First-principles data

GLLB-SC gives monoclinic Ag3P11 (Cm) ((100) biaxial strain, ε = -2%) a calculated VBM–CBM gap of 1.30 eV.
HSE06 predicts that tetragonal MgSn4Te5 (I4/m) has a calculated VBM–CBM gap of 0.33 eV.
SOGGA gives orthorhombic LaCrC2 (Amm2) (spin spiral, turn angle 120°) a calculated VBM–CBM gap of 0.00 eV.
DD-RSH-CAM gives orthorhombic NaAgSe (Cmme) a calculated VBM–CBM gap of 3.41 eV.
HSE06 predicts that CdI2-type ZrTe2 has a calculated VBM–CBM gap of 0.00 eV.
LDA predicts that tetragonal NbIrGa5 (P4/mmm) (pressure: 5 GPa) has a calculated VBM–CBM gap of 0.00 eV.
PBEsol+DMFT predicts that tetragonal FeGe2 (I4/mcm) (+1% strain applied along the [100] axis) has a calculated VBM–CBM gap of 0.00 eV. Measurements on unstrained FeGe2 (I4/mcm) find a band gap of 0 eV (metallic, no gap).
LDA+U predicts that cubic Ba2UMnS6 (Fm-3m) (+0.5% strain applied along the [110] axis) has a calculated VBM–CBM gap of 0.34 eV.
mTASK gives NaSrHgBi (F-43m) (-3% biaxial strain in the (001) plane) a calculated VBM–CBM gap of 1.35 eV.
revTPSS gives cubic Pb4SO3 (P-43m) a calculated VBM–CBM gap of 0.00 eV.
SCAN0 gives tetragonal Ba2AgSbO6 (I4/m) (+2.4% strain along [001], no Poisson relaxation) a calculated VBM–CBM gap of 3.08 eV.
PBEsol gives chalcopyrite AgAlS2 ((100) biaxial strain, ε = +1%) a calculated VBM–CBM gap of 1.76 eV. In the lab, unstrained AgAlS2 (chalcopyrite, I-42d) shows a band gap of 3.13 eV.